DFT results

[HSE06] Ti3Pd4Si4 (Immm) (remark: doubtful: the average over energy may be far from the value at the Fermi level itself, and can even change the other way): density of states within about 0.4 eV of the Fermi level = 0.305 states/eV per atom
[rev-vdW-DF2] Zr4Te5S3 (Cm) (remark: doubtful: the average over energy may be far from the value at the Fermi level itself, and can even change the other way): density of states within about 0.4 eV of the Fermi level = 0.260 states/eV per atom
[PBEsol] Cu9In4 (P-43m), at 2.5 GPa: density of states within about 0.4 eV of the Fermi level = 0.188 states/eV per atom
[PBEsol] La2Y3PdPt (P-1), -0.75% (001) biaxial strain: density of states within about 0.4 eV of the Fermi level = 1.132 states/eV per atom, energy relative to the unstrained cell = 0.852 meV/atom, mean in-plane stress, positive in tension = -0.686 GPa
[HSE06] TiN (I4/mmm): density of states within about 0.4 eV of the Fermi level = 0.314 states/eV per atom
[PBEsol] Ru6Pt6CuNi3 (Fmm2): density of states within about 0.4 eV of the Fermi level = 1.318 states/eV per atom
[r2SCAN+D3(BJ)] WReS2Te2 (Cm): density of states within about 0.4 eV of the Fermi level = 0.184 states/eV per atom
[r2SCAN-L] Pt3PdSe8 (R-3m), shear strain of +1.8% between the [11-20] and [0001] directions: density of states within about 0.4 eV of the Fermi level = 0.150 states/eV per atom
[SCAN] HfFe6Ge6 (P6/mmm), -1.6% (10-10) biaxial strain: density of states within about 0.4 eV of the Fermi level = 0.524 states/eV per atom, spin polarisation near the Fermi level = -15.69 %, largest spin moment on one atom = 2.241 μB; vs experimental value: unstrained HfFe6Ge6 (P6/mmm): ordered moment = 1.9 μB (for Fe, powder neutron diffraction at low temperature)
[r2SCAN] NiPd3Au3Al (C2) (remark: doubtful): density of states within about 0.4 eV of the Fermi level = 0.480 states/eV per atom
[r2SCAN] BaMnNiAs2 (I-4m2), parallel spin configuration: density of states within about 0.4 eV of the Fermi level = 0.497 states/eV per atom, spin polarisation near the Fermi level = 67.50 %, largest spin moment on one atom = 3.568 μB
[r2SCAN+rVV10] Sc6SnGeS4 (C2/m): density of states within about 0.4 eV of the Fermi level = 0.503 states/eV per atom
[PBEsol] Zr3NbMg2C2 (P-3m1), P3m1-type order, 0% pairs of dissimilar atoms: density of states within about 0.4 eV of the Fermi level = 0.705 states/eV per atom, highest zone-centre vibration of the computed cell = 642.2 cm⁻¹, energy relative to the P3m1 order with 17% unlike pairs = -0.053 meV/atom
[r2SCAN+D3(BJ)] W3TaS2Se4Te2 (P3m1): density of states within about 0.4 eV of the Fermi level = 0.291 states/eV per atom
[PBEsol] TaTi3SiC2 (Cmcm): density of states within about 0.4 eV of the Fermi level = 0.405 states/eV per atom, shear modulus (Hill average) = 122.0 GPa, Young's modulus (Hill average) = 306.9 GPa, Poisson's ratio (Hill average) = 0.257, longitudinal speed of sound in a polycrystal = 7.253 km/s, transverse speed of sound in a polycrystal = 4.146 km/s
[rVV10] USSe (Pnma): density of states within about 0.4 eV of the Fermi level = 1.404 states/eV per atom, spin polarisation near the Fermi level = 97.04 %, largest spin moment on one atom = 1.918 μB
[r2SCAN] Cu3AgAl3 (R3): density of states within about 0.4 eV of the Fermi level = 0.269 states/eV per atom, energy relative to the P1 order with 50% unlike pairs = 10.80 meV/atom
[HSEsol] Y6Ir4AgAu (I4/mmm): density of states within about 0.4 eV of the Fermi level = 0.445 states/eV per atom
[LDA] VSn4Se10 (P-3m1): density of states within about 0.4 eV of the Fermi level = 0.338 states/eV per atom, spin polarisation near the Fermi level = 51.45 %, largest spin moment on one atom = 1.837 μB
[BEEF-vdW] HfTa2C (Cmcm): density of states within about 0.4 eV of the Fermi level = 0.484 states/eV per atom
[BEEF-vdW] Zr4Pt2NiPd (P1), P1-type order, 67% pairs of dissimilar atoms: density of states within about 0.4 eV of the Fermi level = 0.853 states/eV per atom
[rMS-RPBEl] MoAu4 (C2/m), +1% (010) biaxial strain: density of states within about 0.4 eV of the Fermi level = 0.667 states/eV per atom, largest spin moment on one atom = 1.766 μB
[r2SCAN] CuIrAl10 (Pmmm): density of states within about 0.4 eV of the Fermi level = 0.310 states/eV per atom
[r2SCAN] Sn13C (I-4m2), at 4 GPa: density of states within about 0.4 eV of the Fermi level = 0.169 states/eV per atom